Calculated properties

[DFT (LDA)] diamond-cubic Ge (space group Fd-3m): arithmetic mean of the Voigt and Reuss shear moduli = 55.34 GPa, VRH Young's modulus = 132.5 GPa, single-crystal elastic constant C11 = 127.9 GPa, single-crystal elastic constant C12 = 45.31 GPa, single-crystal elastic constant C44 = 67.32 GPa; vs measured: shear modulus 54.8 GPa, Young's modulus 131.6 GPa (isotropic aggregate from single-crystal data), C11 128.5 GPa (single crystal, 298 K, adiabatic), C12 48.26 GPa (diamond, single crystal, 298 K), C44 67 GPa (diamond, single crystal)
[PET-OMAD-S+D3(BJ) (machine-learned potential)] Mo2W2S7Te (space group P3m1, #156): arithmetic mean of the Voigt and Reuss shear moduli = 50.39 GPa, VRH Young's modulus = 125.0 GPa, single-crystal elastic constant C11 = 233.7 GPa, single-crystal elastic constant C12 = 64.36 GPa, single-crystal elastic constant C13 = 24.43 GPa, single-crystal elastic constant C33 = 101.1 GPa
[DFT-PBE] bracewellite (HCrO2): arithmetic mean of the Voigt and Reuss shear moduli = 84.75 GPa, VRH Young's modulus = 210.8 GPa, ν (Hill average) = 0.243, longitudinal sound velocity vl (polycrystalline) = 7.683 km/s, transverse elastic wave velocity in the polycrystal = 4.475 km/s, Debye temperature from elastic wave velocities = 728.9 K
[MACE-MPA-0 (machine-learned potential)] CdAg4SrO4 (space group C2, #5): arithmetic mean of the Voigt and Reuss shear moduli = 7.81 GPa, VRH Young's modulus = 21.70 GPa, ν (Hill average) = 0.390, longitudinal sound velocity vl (polycrystalline) = 2.682 km/s, transverse elastic wave velocity in the polycrystal = 1.139 km/s, Debye temperature from elastic wave velocities = 143.2 K
[MACE-MPA-0 (machine-learned potential)] Hg6S3Se2Te (space group P3m1, #156): arithmetic mean of the Voigt and Reuss shear moduli = 13.51 GPa, VRH Young's modulus = 36.53 GPa, single-crystal elastic constant C11 = 63.49 GPa, single-crystal elastic constant C12 = 31.04 GPa, single-crystal elastic constant C13 = 27.20 GPa, single-crystal elastic constant C33 = 73.23 GPa
[PET-OMat-S (machine-learned potential)] Hf3NbSi8 (space group C222): arithmetic mean of the Voigt and Reuss shear moduli = 99.80 GPa, VRH Young's modulus = 242.9 GPa, ν (Hill average) = 0.217, longitudinal sound velocity vl (polycrystalline) = 6.081 km/s, transverse elastic wave velocity in the polycrystal = 3.657 km/s, Debye temperature from elastic wave velocities = 479.7 K
[PET-MAD-S 1.6 (machine-learned potential)] CdHgSTe (space group P4/mmm): arithmetic mean of the Voigt and Reuss shear moduli = 27.98 GPa, VRH Young's modulus = 72.99 GPa, single-crystal elastic constant C11 = 106.8 GPa, single-crystal elastic constant C12 = 53.20 GPa, single-crystal elastic constant C13 = 42.54 GPa, single-crystal elastic constant C33 = 79.34 GPa
[CHGNet 0.3.0 (machine-learned potential)] Co (space group Fm-3m): arithmetic mean of the Voigt and Reuss shear moduli = 45.79 GPa, VRH Young's modulus = 122.0 GPa, single-crystal elastic constant C11 = 146.1 GPa, single-crystal elastic constant C12 = 108.3 GPa, single-crystal elastic constant C44 = 81.51 GPa, ν (Hill average) = 0.332; vs measured: Young's modulus 199.7 GPa (β (fcc), 298 K), C11 225 GPa (298 K), C12 160 GPa (298 K), C44 92 GPa (298 K), Poisson's ratio 0.337 (β (fcc), 298 K); Co (P63/mmc): shear modulus 75 GPa
[DFT (LDA)] K6BiAs (space group P4/mmm): arithmetic mean of the Voigt and Reuss shear moduli = 9.69 GPa, VRH Young's modulus = 24.71 GPa, single-crystal elastic constant C11 = 37.86 GPa, single-crystal elastic constant C12 = 1.31 GPa, single-crystal elastic constant C13 = 15.89 GPa
[MACE-MPA-0 (machine-learned potential)] AgAl5 (space group C2/m): arithmetic mean of the Voigt and Reuss shear moduli = 21.79 GPa, VRH Young's modulus = 60.08 GPa, ν (Hill average) = 0.379, longitudinal sound velocity vl (polycrystalline) = 5.248 km/s, transverse elastic wave velocity in the polycrystal = 2.320 km/s, Debye temperature from elastic wave velocities = 305.6 K
[CHGNet 0.3.0 (machine-learned potential)] Lu2FeLaO6 (space group Amm2, #38): arithmetic mean of the Voigt and Reuss shear moduli = 46.09 GPa, VRH Young's modulus = 125.6 GPa, ν (Hill average) = 0.362, longitudinal sound velocity vl (polycrystalline) = 5.171 km/s, transverse elastic wave velocity in the polycrystal = 2.403 km/s, Debye temperature from elastic wave velocities = 339.8 K
[PET-OMat-S+D3(BJ) (machine-learned potential)] Sn3GeS2Se6 (space group P-3m1, #164): arithmetic mean of the Voigt and Reuss shear moduli = 14.19 GPa, VRH Young's modulus = 36.53 GPa, single-crystal elastic constant C11 = 99.26 GPa, single-crystal elastic constant C12 = 33.25 GPa, single-crystal elastic constant C13 = 19.68 GPa, single-crystal elastic constant C33 = 17.27 GPa